Computed values

At the PBE level, Zintl phase sodium thallide shows an a-axis lattice constant of 7.687 Å, a density ρ of 6.649 g/cm3, an avg. NN distance r_NN of 3.329 Å, a min. Tl–1NN distance of 3.329 Å and a maximum first-shell Tl–neighbour separation r_max of 3.329 Å. Experiment gives it a = 7.49 Å (NaTl type).
At the PBEsol level, Nb2O2F3 [C2/c] (biaxially strained by +1% in the (001) plane) shows an a-axis lattice constant of 13.06 Å, a lattice parameter b of 5.212 Å, a c lattice constant of 5.657 Å, a density ρ of 5.048 g/cm3, an avg. NN distance r_NN of 2.013 Å and a min. F–1NN distance of 2.070 Å. In the lab, Nb2O2F3 (C2/c) shows b = 5.161 Å (X-ray diffraction, on the paper's own axes).
At the PBE level, LiScF4 (lithium scandium tetrafluoride) [R-3m] shows an a-axis lattice constant of 3.716 Å, a c lattice constant of 17.23 Å, a density ρ of 3.092 g/cm3, an avg. NN distance r_NN of 2.118 Å, a min. F–1NN distance of 1.992 Å and a maximum first-shell F–neighbour separation r_max of 2.604 Å.
At the PBEsol level, Y3GaN4 [Pm-3m] shows an a-axis lattice constant of 4.761 Å, a density ρ of 6.039 g/cm3 and an avg. NN distance r_NN of 2.380 Å.
At the PBEsol level, InLiO [P4/mmm] (biaxially strained by +1.5% in the (001) plane) shows an a-axis lattice constant of 3.026 Å, a c lattice constant of 4.446 Å, a density ρ of 5.620 g/cm3, an avg. NN distance r_NN of 2.167 Å, a min. Li–1NN distance of 2.140 Å and a maximum first-shell Li–neighbour separation r_max of 2.140 Å.
At the r2SCAN level, Hf3Mo3C2N4 [P-3m1] (at p = 20 GPa) shows an a-axis lattice constant of 2.996 Å, a c lattice constant of 16.51 Å, a density ρ of 11.69 g/cm3, an avg. NN distance r_NN of 2.196 Å, a min. N–1NN distance of 2.182 Å and a maximum first-shell N–neighbour separation r_max of 2.246 Å.
According to rVV10, SnO [Pmn21] (at 2 GPa) has an a-axis lattice constant of 3.389 Å, a lattice parameter b of 5.754 Å, a c lattice constant of 3.723 Å, a density ρ of 6.163 g/cm3, an avg. NN distance r_NN of 2.167 Å and a min. Sn–1NN distance of 2.167 Å. In experiments on SnO (P4/nmm) at ambient pressure, the density is 6.45 g/cm³ (given as specific gravity).
According to PBEsol, TaTiV2O8 [Cm] (biaxially strained by -2% in the (001) plane) has an a-axis lattice constant of 12.08 Å, a lattice parameter b of 3.713 Å, a c lattice constant of 6.554 Å, a density ρ of 5.424 g/cm3, an avg. NN distance r_NN of 1.851 Å and a min. O–1NN distance of 1.721 Å.
At the PBEsol level, Zr2Al [I4/mcm] (biaxially strained by +0.8% in the (001) plane) shows an a-axis lattice constant of 6.840 Å, a c lattice constant of 5.262 Å, a density ρ of 5.650 g/cm3, an avg. NN distance r_NN of 2.820 Å, a min. Zr–1NN distance of 2.915 Å and a maximum first-shell Zr–neighbour separation r_max of 3.678 Å. In the lab, unstrained Zr2Al (I4/mcm) shows a = 6.854, c = 5.501 Å (powder, X-ray diffraction). In the lab, unstrained Zr2Al (phase not stated) shows a density of 5.654 g/cm³ (X-ray density).
At the PBE level, Ta5Ni4P4 [I4/m] shows an a-axis lattice constant of 9.949 Å and a c lattice constant of 3.525 Å.
At the PBEsol level, In2Ga3N5 [C2] shows an a-axis lattice constant of 10.41 Å, a lattice parameter b of 4.696 Å, a c lattice constant of 7.373 Å, a density ρ of 6.574 g/cm3, an avg. NN distance r_NN of 1.990 Å and a cell angle beta (conventional cell) of 134.5 deg.
According to PBEsol, InCuO [Cmme] (at p = 5 GPa) has an a-axis lattice constant of 6.028 Å, a lattice parameter b of 8.833 Å, a c lattice constant of 3.323 Å, a density ρ of 7.298 g/cm3, an avg. NN distance r_NN of 1.988 Å and a min. O–1NN distance of 1.836 Å.